[r2SCAN+U] Mn2PaO6 [I4/mmm]: nearest neighbours (Mn–O) = 1.85 Å, nearest neighbours (Pa–O) = 2.32 Å
[DFT (r2SCAN)] Ge₄Ir₃La₂Ni [P4̄m2], 193Ir Mössbauer resonance: mean isomer shift against Ir metal = 0.52 mm/s
[r2SCAN+rVV10] I₈Pt₃ [P4₁2₁2]: computed band gap = 0.65 eV
[r2SCAN+rVV10] AgTa₄Te₈ [R3̄m]: field gradient Vzz (Ag) = -0.44 ×10²¹ V/m², field gradient's asymmetry (Ag) = 0.00
[DFT (r2SCAN)] MoNbTaV [Imm2]: interband ε2 (3 eV) = 21, interband ε2 (5 eV) = 16
[DFT (r2SCAN)] titanium(IV) oxide [Pbcn]: bulk over shear modulus = 1.91, longitudinal sound speed = 9.12 km/s, transverse sound speed = 5.06 km/s, mean sound speed = 5.64 km/s, Debye temperature = 771 K, minimum lattice thermal conductivity = 2.3 W/(m K) [experiment: TiO2 (P42/mnm): transverse speed of sound = 5.14 km/s (Voigt-Reuss-Hill average of measured elastic constants); TiO2 (rutile, P42/mnm): longitudinal speed of sound = 9.2 km/s (single crystal, 298 K, Hill average from single-crystal constants, Brillouin scattering); TiO2 (tetragonal): Debye temperature = 760 K (single crystal)]
[DFT (r2SCAN)] NbRhZn [P6₃/mmc]: computed band gap = 0.00 eV
[r2SCAN+rVV10] Al₂MgSeTe₃ [P1]: elastic constant (C44) = 27.5 GPa, elastic constant (C55) = 27.6 GPa, elastic constant (C66) = 22.5 GPa, elastic constant (C14) = 1.3 GPa, elastic constant (C15) = -3.8 GPa, elastic constant (C16) = 3.3 GPa
[DFT (r2SCAN)] TiTa3Fe4 [P4/mmm]: absorption of a small sphere in water (400 to 700 nm) = 10 μm²/μm³, absorption of a small sphere in water (700 to 1350 nm) = 4.7 μm²/μm³
[DFT (r2SCAN)] CoGaTi₂ [P4/mmm]: site moments (Ti) = 0.20 μB, site moments (Co) = 1.66 μB
[DFT (r2SCAN)] Ru2ZrSn [Fm-3m]: shear modulus = 115 GPa, Young's modulus = 291 GPa, Poisson ratio = 0.27, density = 10.3 g/cm³, hydrostatic bulk modulus = 209 GPa, universal anisotropy index = 0.00
[DFT (r2SCAN)] La₄PdPt₃ [Pmm2]: mean interband ε2 from 800 to 2500 nm = 16
[DFT (r2SCAN)] C₃V₂Zr₂ [C2/m]: volume = 12.4 Å³/atom
[DFT (r2SCAN)] Ga₂MgSn₂ [P4/mbm]: formation energy = 0.09 eV/atom
[DFT (r2SCAN)] Mn₃Zn₂₂ [C2/m]: magnetic moment = 0.15 μB/atom
[DFT (r2SCAN)] F₇SnY [P2₁/c]: elastic constant (C46) = -21.9 GPa